First-principles data

[PBE+U] VNb2LiO8 in Pmmn, #59: net magnetization = 0.00 Bohr magnetons per atom
[r2SCAN meta-GGA] ZnHg2Te3 in C2, #5: V/N = 30.9 Å^3/atom
[GFN1-xTB (tight binding)] InGaAl3P5 in Imm2, +1.2% biaxial strain in the (010) plane: V/N = 22.9 Å^3/atom
[DFT (PBE)] thenardite-type silver sulphate (remark: doubtful): m_h* (harmonic average over directions) = 1.194 m_0
[PET-OMat-S (machine-learned potential)] GaB3SbP3 in R3m, #160: formation energy = 0.03 eV atom⁻¹
[r2SCAN meta-GGA] NiAs-type nickel(II) telluride in P6_3/mmc, #194: formation energy = -0.17 eV atom⁻¹ [expt.: formation enthalpy -39 kJ/mol, or -0.2 eV/atom (298 K)]
[DFT (PBE)] Hg3S2Te in P3m1, #156: V/N = 30.0 Å^3/atom
[DFT (PBE)] GeSiN2O in P2_1, #4, +2.25% biaxial strain in the (100) plane: mean in-plane stress (negative in compression) = 5.021 GPa
[DFT (PBE)] copper gallium telluride in C2/m, #12, on the lattice of CuInTe2: density of states within about 0.2 eV of the Fermi energy = 0.701 states/eV per atom, average band velocity magnitude at E_F = 5.759 10⁵ m/s
[MS2] Al2SbAs in R3m, -2.4% biaxial strain in the (0001) plane, other dimensions held (remark: doubtful: it includes the strain energy of another functional's geometry): E_strain = 0.052 meV per atom
[MACE-MPA-0 (machine-learned potential)] ordered Zn0.5Cd0.5Te in R3m, #160, +2.25% biaxial strain in the (0001) plane: V/N = 34.2 Å^3/atom
[DFT (PBEsol)] AuCaAs in P6_3/mmc, #194: V/N = 21.8 Å^3/atom
[B3PW91] ordered InP0.5As0.5 in P-4m2, #115, -1% biaxial strain in the (100) plane: calculated band-gap energy = 1.28 eV
[rev-vdW-DF2] Ti2CaBaO6 in P4/mmm, #123, +4.5% shear strain between [110] and [001]: m_h* (harmonic average over directions) = 1.149 m_0
[DFT (PBEsol)] Ru2WTi in P4/mmm, #123, -1.5% biaxial strain in the (001) plane: density of states within about 0.2 eV of the Fermi energy = 0.702 states/eV per atom, average band velocity magnitude at E_F = 4.733 10⁵ m/s, E_strain = 8.358 meV per atom, mean in-plane stress (negative in compression) = -5.564 GPa
[DFT (PBE)] Ta2YTiO8 in C2, #5: net magnetization = 0.08 Bohr magnetons per atom
[DFT-LDA] Ge8Si7C in Cm, -2.4% uniaxial strain along [001], other dimensions held: nearest-neighbor distance averaged over all atoms = 2.249 Å, minimum first-shell coordination distance d_min of Ge = 2.020 Å, largest Ge–ligand distance in the first coordination shell = 2.420 Å
[PET-OMAD-S (machine-learned potential)] GaIn2P3 in P3m1, #156: V/N = 23.6 Å^3/atom
[PET-OMat-S (machine-learned potential)] Mn5HgSe2Te4 in P3m1, #156: bulk modulus K = 35 GPa
[DFT (PBEsol)] LiCs2SbBr6 in P4/mmm, #123: formation energy = -1.41 eV atom⁻¹
[rigid-ion Morse (force field)] titanite (calcium titanium silicate) in C2/c, #15, +4.5% biaxial strain in the (100) plane: E_strain = 41.83 meV per atom, mean in-plane stress (negative in compression) = 11.52 GPa
[DFT (PBE)] GaGe in P6_3/mmc, #194: density ρ = 5.813 g/cm3, nearest-neighbor distance averaged over all atoms = 2.742 Å, unit cell dimension a = 4.049 Å, unit-cell edge length c = 5.728 Å, avg. NN distance at the Ga site (6 neighbors) = 2.742 Å
[DFT (PBEsol)] Cu2O in Pn-3m: average electron effective mass = 0.95 m_0 [expt.: electron mass 1 m_e (cuprite, single crystal, 1.2 K, magneto-absorption up to 32 T with exciton level fit)]
[PBE+D3(BJ)] bismuth oxyselenide in I4/mmm, #139, +4.5% uniaxial strain along [001]: lowest zone-center optical phonon frequency (negative if imaginary) = 39.64 cm^-1
[DFT (PBEsol)] WNi in Pmm2, #25, -0.5% biaxial strain in the (001) plane: density of states within about 0.2 eV of the Fermi energy = 0.899 states/eV per atom, E_strain = 0.892 meV per atom, mean in-plane stress (negative in compression) = -2.018 GPa
[DFT (PBE)] MoTi in Cmmm, #65: density of states within about 0.2 eV of the Fermi energy = 1.220 states/eV per atom, average band velocity magnitude at E_F = 4.374 10⁵ m/s, relative energy E_rel (reference: Pmm2 structure) = 2.84 meV per atom
[DFT (PBEsol)] 4H-silicon carbide, started as P63mc (form 1): density ρ = 3.204 g/cm3, nearest-neighbor distance averaged over all atoms = 1.888 Å, unit cell dimension a = 3.083 Å, unit-cell edge length c = 10.09 Å, minimum distance from Si to any other atom = 1.887 Å [expt.: density 3.16 g/cm³ (4H), a = 3.08 Å (4H, may contain about 1 at% Al, X-ray diffraction)]
[MACE-MPA-0 (machine-learned potential)] CsCNO in Pnma, #62 (remark: without LO-TO splitting): top zone-centre optical mode = 2156 cm^-1
[optB86b-vdW] hcp Ru in P63/mmc, +0.75% biaxial strain in the (0001) plane: V/N = 13.6 Å^3/atom [expt.: unstrained Ru (P63/mmc): volume 13.55 Å³/atom (diffraction)]
[DFT (PBEsol)] zirconium germanate in P321, #150, at 0.5 GPa: calculated band-gap energy = 3.80 eV
[DFT (PBEsol)] ordered Ga0.75In0.25Sb in P3m1, #156: density ρ = 5.626 g/cm3, nearest-neighbor distance averaged over all atoms = 2.669 Å, unit cell dimension a = 4.373 Å, unit-cell edge length c = 14.45 Å, avg. NN distance at the In site (4 neighbors) = 2.767 Å
[DFT (PBE)] CoFe2 in Fmmm: V/N = 11.5 Å^3/atom